DFT results

We ran r2SCAN on Ag2Zn3ThTe2O12 (I41/acd) and found that its E$_{f}$ is -1.57 eV/atom. When ScAs (Fm-3m) is measured, the band gap is 0 eV (metallic, no gap). We ran r2SCAN on ScAs (P63/mmc) and found that its calculated E$_{g}$ is 0.00 eV. We ran r2SCAN on Mo$_{3}$Al$_{2}$Ge$_{4}$ (C222, orthorhombic) and found that its compression modulus is 176 GPa. We ran r2SCAN+rVV10 on HgGa$_{2}$S$_{2}$ (P$\bar{6}$m2, hexagonal) and found that its G is 16 GPa and its modulus of elasticity is 40 GPa. We ran r2SCAN on the (121) surface of MgAu2O4 (I41/a) (remark: may be polar) and found that its specific surface energy is 1.29 J/m². When NaGaMo$_{3}$O$_{8}$ (P6$_{3}$mc, hexagonal) is calculated with r2SCAN+U, the volume is 11.3 Å³ per atom. We ran PBEsol on DyPdAgZn (100) (F$\bar{4}$3m, cubic) and found that its work function is 3.23 eV. We ran r2SCAN+rVV10 on the (001) surface of K4Tl8La4SeS11 (Pm) and found that its specific surface energy is 0.19 J/m². We ran r2SCAN on Zr3NbN4 (Pm-3m) and found that its calculated density is 7.49 g/cm^3, its energy relative to competing phases is 80 meV per atom, its energy of cohesion is 7.05 eV/atom and its density of states at the Fermi level is 0.39 per eV per atom. We ran r2SCAN+rVV10, with independent particles on Ru4GaGe3 (P4/mmm) and found that its 193 nm k value of the film is 1.85, its Re(ñ) of the film at 193 nm is 2.91 and its thickness for OD 3 at 193 nm is 54 nm. We ran DD-r2SCANH with spin-orbit coupling on YAgO2 (R-3m) and found that its DD-r2SCANH minimum direct gap minus fundamental gap is 0.53 eV. When ZrMo$_{2}$O$_{8}$ (0001) (P$\bar{3}$m1, trigonal) is calculated with r2SCAN, the specific surface energy is 0.13 J/m². We ran HSE06 on SrCd(CN$_{2}$)$_{2}$ (R$\bar{3}$m, rhombohedral) and found that its volume is 15.2 Å³ per atom. When MnCrVO$_{6}$ (P$\bar{1}$, triclinic) is calculated with r2SCAN+DMFT at 600 K with no U on the anions, the photon energy at which an insulator's DMFT absorption coefficient reaches 5 μm⁻¹ is 2.3 eV, the fraction of incident solar energy absorbed by the 200 nm insulating layer in DMFT is 29 %, the DMFT absorption coefficient at 633 nm is 1.5 per μm, the DMFT-calculated reflectivity R at λ = 633 nm is 20 % and the calculated paramagnetic bandgap E$_{g}$ in the dynamical mean-field theory optics calculation is 1.8 eV. When Sn2AsS (R-3m) (start: r²SCAN) is calculated with G0W0 from r2SCAN, the G0W0 electron lifetime at 2 eV is 13.2 fs, the electron λ$_{inel}$ (2 eV, G₀W₀) is 11.0 nm, the inelastic lifetime τ of 2 eV holes in the G0W0 approximation is 6.8 fs, the inelastic mean free path (IMFP) of 2 eV holes from G₀W₀ is 4.9 nm and the electron λ$_{inel}$ (5 eV, G₀W₀) is 2.2 nm. We ran r2SCAN on kesterite-type Cu$_{2}$MgSnSe$_{4}$ and found that its κ$_{L}$ along a at 300 K (BTE, r2SCAN) is 4.47 W/mK, its b-axis lattice thermal conductivity at 300 K from the Boltzmann transport equation with r2SCAN is 4.47 W/mK, its c-axis phonon thermal conductivity κ$_{ph}$ at T = 300 K (Boltzmann transport equation, r²SCAN meta-GGA) is 4.71 W/mK, its r2SCAN BTE mean free path Λ$_{50}$ at 50% thermal conductivity accumulation at 300 K is 174.6 nm, its isotopically pure average lattice thermal conductivity at 300 K (r2SCAN, BTE) is 4.59 W/mK and its four-phonon contribution to the total scattering rate of heat-carrying phonons at 300 K (r2SCAN) is 15 %. In experiments on ThHg3 (Ni3Sn type, P63/mmc), the density is 14.39 g/cm³ (calculated from X-ray lattice parameters). When ThHg3 (P63/mmc) is calculated with r2SCAN, the calculated density is 13.94 g/cm^3, the energy relative to competing phases is -37 meV per atom, the energy of cohesion is 2.14 eV/atom and the density of states at the Fermi level is 0.52 per eV per atom. We ran r2SCAN on the (100) surface of RuIr2ZnGa2SnGe (Pnn2) and found that its work function is 4.61 eV. When LaSc$_{2}$O$_{4}$ (Cmcm, orthorhombic) is calculated with r2SCAN, the ρ(300 K) is 56.7 uOhm cm. We ran PBEsol on Li$_{2}$BaW$_{2}$O$_{8}$ (C2/c, monoclinic) (compare: mixture) and found that its volume calculated with the PBEsol functional is 16.37 Å³ per atom and its E$_{f}$ (PBEsol) is -2.443 eV/atom. We ran r2SCAN+rVV10 on GaGe$_{4}$As (P3m1, trigonal) and found that its calculated density is 5.32 g/cm^3, its energy relative to competing phases is 29 meV per atom and its energy of cohesion is 3.84 eV/atom. When Sc$_{2}$S (P$\bar{3}$m1, trigonal) is calculated with r2SCAN, the volume is 20.7 Å³ per atom. We ran r2SCAN on NbNiIr (Pnma, orthorhombic) and found that its E$_{f}$ is -0.43 eV/atom. We ran r2SCAN on Y$_{4}$ZrRuRhN (I4mm, tetragonal) and found that its calculated density is 6.70 g/cm^3, its energy relative to competing phases is 179 meV per atom, its energy of cohesion is 5.59 eV/atom and its density of states at the Fermi level is 0.44 per eV per atom. When KTlTi$_{2}$V$_{2}$O$_{10}$ (Pna2$_{1}$, orthorhombic) is calculated with r2SCAN+U, the G is 34 GPa and the modulus of elasticity is 84 GPa. When Mn$_{7}$Ti$_{2}$O$_{18}$ (C2/m, monoclinic) is calculated with r2SCAN+U (remark: the magnetic order is undecided), the maximum atomic magnetic moment μ$_{max}$ is 2.64 μB, the spontaneous magnetization is 0.64 T and the energy gain of the FM state over the most stable alternative spin configuration is -8 meV per magnetic atom. We ran r2SCAN+rVV10 on Pb3MgSe2S2 (I4/mmm) and found that its magnetization M is 0.00 μB/atom. When Ca$_{2}$Ti$_{3}$O$_{8}$ (C2/m, monoclinic) is calculated with r2SCAN, the κ$_{L}$ along a at 300 K (BTE, r2SCAN) is 2.93 W/mK, the b-axis lattice thermal conductivity at 300 K from the Boltzmann transport equation with r2SCAN is 3.11 W/mK, the c-axis phonon thermal conductivity κ$_{ph}$ at T = 300 K (Boltzmann transport equation, r²SCAN meta-GGA) is 3.66 W/mK, the r2SCAN BTE mean free path Λ$_{50}$ at 50% thermal conductivity accumulation at 300 K is 22.4 nm, the isotopically pure average lattice thermal conductivity at 300 K (r2SCAN, BTE) is 3.19 W/mK and the r2SCAN BTE 4ph share of heat-carrying phonon scattering at T = 300 K is 18.7 %. We ran r2SCAN on TiNbO$_{2}$ (R$\bar{3}$m, rhombohedral) and found that its E$_{f}$ is -2.49 eV/atom. We ran strained cells' stresses (r2SCAN+rVV10) on Li$_{4}$BaSe$_{3}$ (R$\bar{3}$m, rhombohedral) (temperature: 300, bands: hse06, carriers: holes, doping: 19) and found that its input longitudinal modulus for the AMSET calculation is 70 GPa. In the lab, TiSi2 (Fddd) shows a work function of 4 eV. We ran r2SCAN on C40 TiSi$_{2}$ (22$\bar{4}$3) (P6$_{2}$22, hexagonal) and found that its work function is 4.15 eV. We ran r2SCAN on K$_{3}$AlO$_{3}$ (C2/m, monoclinic) and found that its G is 17 GPa and its modulus of elasticity is 47 GPa.